First-principles data

ordered Al0.5Ga0.5P0.5As0.25Sb0.25 [#25] / HSE06 / calculated electronic band gap: 1.23 eV
TaRh2B4 [Immm], +1.5% uniaxial strain along [001], other dimensions held / PBEsol / lowest optical phonon frequency at Γ (imaginary shown as negative): 113.9 cm-1
NiTa3 [#223], using the Ta3Pd cell parameters / r²SCAN / lowest optical phonon frequency at Γ (imaginary shown as negative): 83.03 cm-1
GaS [R-3m], +2.25% shear strain between [1-100] and [0001] / rev-vdW-DF2 / calculated direct gap Eg,dir: 1.304 eV [lab value: GaS (3-layer polytype, R-3m): band gap 2.55 eV (film, room-temperature photoluminescence)]